Computed values

VNbTa4N6 (P-6)
functional: r2SCAN meta-GGA
a: 5.164 Å
lattice parameter c: 5.738 Å

CoGeTe (Pbca)
functional: r2SCAN meta-GGA
a: 6.168 Å
b-axis lattice constant: 6.210 Å
lattice parameter c: 11.13 Å
lab value: a = 6.193, b = 6.233, c = 11.129 Å (cell quoted from ICSD 419780, on the paper's own axes)

Al3NP2 (P-4m2)
functional: r2SCAN meta-GGA
a: 3.630 Å
lattice parameter c: 15.05 Å

MoCo5 (R-3c)
functional: r2SCAN meta-GGA
a: 4.373 Å
lattice parameter c: 24.75 Å